GGA-PBEsol gives AlCu2Ni (F-43m, #216) (P = 6 GPa) a calculated band gap Eg of 0.0 eV.

GGA-PBE predicts that a sheet of HfTiSe4 (+4% uniaxial strain along a shortest lattice vector, other dimensions held) (remark: doubtful: the gap is so narrow that the bands may be crossed or inverted) has a calculated band gap Eg of 0.0 eV.

vdW-DF-C09 predicts that Pd2BaP2 (P4/mmm, #123) has a calculated band gap Eg of 0.0 eV.

DFT-LDA gives Ge3Si3N8 (C2, #5) a calculated band gap Eg of 3.1 eV.

GGA-PBEsol predicts that VFeN2Br2 (P-6m2, #187) has a calculated band gap Eg of 0.0 eV.

GGA-PBEsol predicts that Ti2SrBaO6 (Fm-3m, #225) (+3% strain applied along the [111] axis) has a calculated band gap Eg of 1.7 eV. As measured, Ti2SrBaO6 (alloy, Pm-3m) has a band gap of 3.46 eV (film, optical absorption edge).

PBE+D3 predicts that Ag6SnBi (Pmm2) has a calculated band gap Eg of 0.0 eV.

HSE06+D3(BJ) gives AlSc3Y2N6 (C2/m, #12) (P = 10 GPa) a calculated band gap Eg of 1.1 eV.

DFT-LDA predicts that Bi2NiCoIn2 (R3m, #160) has a calculated band gap Eg of 0.0 eV.

revPBE predicts that ZnMg3O4 (P4/mmm, #123) has a calculated band gap Eg of 2.7 eV.

optB88-vdW gives SrGe2 (I4/mmm, #139) a calculated band gap Eg of 0.0 eV.

DFT-LDA predicts that GeScSbSe4 (I-4m2, #119) (-1.2% strain applied along the [001] axis) (remark: doubtful: the gap is so narrow that the bands may be crossed or inverted) has a calculated band gap Eg of 0.0 eV.

DFT-LDA gives a sheet of WReSe4 (+2.4% biaxial strain in its plane) a calculated band gap Eg of 0.0 eV.

HSE06@PBE predicts that Mo3WO12 (Pm, #6) ((001)-plane biaxial strain: +2%) has a calculated band gap Eg of 3.3 eV.

GGA-PBEsol predicts that AlSc4N5 (R-3m, #166) (+2.4% strain applied along the [0001] axis) (remark: doubtful: the gap is so narrow that the bands may be crossed or inverted) has a calculated band gap Eg of 0.1 eV.

AM05 gives Cu2Ni3Co2 (R3m, #160) ((0001)-plane biaxial strain: -2%) a calculated band gap Eg of 0.0 eV.

GGA-PBEsol predicts that InCu (P-3m1, #164) has a calculated band gap Eg of 0.0 eV.

DFT-LDA gives WPdS3Se (P3m1, #156) (P = 3 GPa) a calculated band gap Eg of 0.0 eV.

GGA-PBEsol predicts that ZnBe2Cl6 (C222, #21) has a calculated band gap Eg of 4.8 eV.

PBE0@PBE predicts that PtRb2F6 (P-3m1, #164) (+2.25% [11-20]/[1-100] shear strain) has a calculated band gap Eg of 5.5 eV.

GGA-PBEsol predicts that In7P3Sb4 (R3m, #160) has a calculated band gap Eg of 0.0 eV.

GLLB-SC gives a 2D sheet of Bi4S3Te3 (uniaxially strained in-plane by +3%, normal to a shortest lattice vector) a calculated band gap Eg of 1.7 eV.

HSE06 hybrid DFT gives wurtzite AlN ((0001)-plane biaxial strain: -2.4%) a calculated band gap Eg of 6.1 eV. In the lab, unstrained AlN (P63mc) shows a band gap of 5.9 eV.

GW (G₀W₀@PBE) gives zinc-blende ZnSe a calculated band gap Eg of 2.1 eV. As measured, it has a band gap of 2.7 eV (bulk).